According to r2SCAN+rVV10, HfSr₂GeO₆ (Fm3̄m) has a bulk modulus K of 193 GPa.
At the EAM (force field) level, Ti3TaCo8 (R3m) shows a bulk modulus K of 169 GPa.
According to PET-OMat-S (machine-learned potential), Ti4CN3 (Pm-3m) has a bulk modulus K of 265 GPa.
According to PET-OMat-S (machine-learned potential), VZr₄N₅ (R3̄m) has a bulk modulus K of 238 GPa.
At the PET-OMAD-S (machine-learned potential) level, Cu₆SbAsS₈ (Pm) shows a bulk modulus K of 79 GPa.
According to DFT-PBE, GaB₃P₄ (P4̄3m) has a bulk modulus K of 131 GPa.
At the DFT-PBE level, CsCl-type AlSc shows a bulk modulus K of 77 GPa.
According to PET-MAD-S 1.6 (machine-learned potential), Al₂AsSb (R3m) has a bulk modulus K of 58 GPa.
At the PET-MAD-S 1.6 (machine-learned potential) level, Ta5VC6 (Pmmm) shows a bulk modulus K of 254 GPa.
At the DFT (LDA) level, Al₄As₃Sb (Pmm2) shows a bulk modulus K of 69 GPa.
According to DFT-PBEsol, Mg3SeTe2 (Imm2) has a bulk modulus K of 40 GPa.
According to PET-MAD-S 1.6 (machine-learned potential), SnSi₂C₃ (Imm2) has a bulk modulus K of 188 GPa.
At the DFT-r2SCAN level, rock-salt GaAs (Fm3̄m) shows a bulk modulus K of 86 GPa. As measured, GaAs (F-43m) has a bulk modulus of 75.4 GPa (298 K, adiabatic).
At the PET-OMat-S (machine-learned potential) level, RuPdSi₂ (P2₁/m) shows a bulk modulus K of 169 GPa.
At the MACE-MPA-0 (machine-learned potential) level, Cd₂CaPSb (P3m1) shows a bulk modulus K of 42 GPa.
According to DFT (LDA), InI (Cmcm) has a bulk modulus K of 25 GPa.
At the MACE-MPA-0 (machine-learned potential) level, LaNaCs₂Cl₆ (P4/mmm) shows a bulk modulus K of 16 GPa.
According to DFT-PBEsol, Nb₂CSb MAX phase has a bulk modulus K of 190 GPa.
According to MACE-MPA-0 (machine-learned potential), Zn₂MgSe₃ (Imm2) has a bulk modulus K of 52 GPa.
According to PET-OMat-S (machine-learned potential), TaCu₃As₂I₂ (Cc) has a bulk modulus K of 24 GPa.
At the SevenNet-l3i5 (machine-learned potential) level, Ti₂ZrHfN₄ (Pmmm) shows a bulk modulus K of 258 GPa.
At the SevenNet-l3i5 (machine-learned potential) level, Nb8C5 (R-3m) shows a bulk modulus K of 188 GPa.
At the DFT-PBEsol level, Pb₄SSe₃ (Pmmm) shows a bulk modulus K of 55 GPa.
According to DFT (LDA), rock-salt SnSe (Fm3̄m) (in the unit cell of PbSe) has a bulk modulus K of 45 GPa. In experiments on unstrained SnSe (GeS-type orthorhombic (Phase I), Pnma), the bulk modulus is 39.8 GPa (powder, 300 K, EOS fit to synchrotron XRD P-V data).